Formula; Space group; expt.; Theory; Volume [Å³/atom]
B₂FeMn; Amm2, No. 38; -; DFT (r2SCAN); 8.3
1T-Se₂Ti; -; volume 21.80 Å³/atom (diffraction); r2SCAN+D4; 22.3
SSc₂Si; I4₁/amd, No. 141; -; r2SCAN+rVV10; 19.0
Sc3TaCo4; P4/mmm; -; DFT (r2SCAN); 15.3